Experiment gives VSi2 (P6422) a = 4.571 Å (hexagonal). Within BLYP, C40 VSi$_{2}$ (P6$_{4}$22) is found to have a lattice constant a of 4.656 Å and a lattice constant c of 6.427 Å.
In the lab, O3 Se1 Zn1 (β) shows a formation enthalpy of -652.7 kJ/mol (single crystal, 298.15 K, solution calorimetry). O3 Se1 Zn1 (Pbca) was studied in PBE, where its formation energy equals -1.07 eV/atom.
Within G0W0 from PBE, Ba2SmInTe5 (Cmc21) (on the r2SCAN+rVV10 structure) (remark: 4f levels left out) is found to have a calculated band gap of 1.49 eV.
In experiments on Bi (R-3m), the bulk modulus is 33 GPa (298 K). rhombohedral Bi (R-3m) was studied in r2SCAN, where its bulk modulus equals 29 GPa.
Experimentally, OsB2 (Pmmn) has a volume of 9.14 Å³/atom (diffraction). orthorhombic OsB2 (Pmmn) was studied in r²SCANh, where its volume equals 9.1 Å³/atom.
Within LAK, Ti2AlN (P63/mmc) is found to have an elastic constant C33 of 317 GPa, an elastic constant C44 of 142 GPa and an elastic constant C66 of 135 GPa.
Within rVV10, Nb2 S11 Tl4 (P$\bar{1}$) is found to have a lattice constant a of 7.787 Å, a lattice constant b of 8.929 Å, a lattice constant c of 13.467 Å, a cell angle α of 72.67 degrees, a cell angle β of 88.79 degrees and a cell angle γ of 86.43 degrees.
La1 Ni1 (Cmcm) was studied in LAK, where its volume equals 24.6 Å³/atom.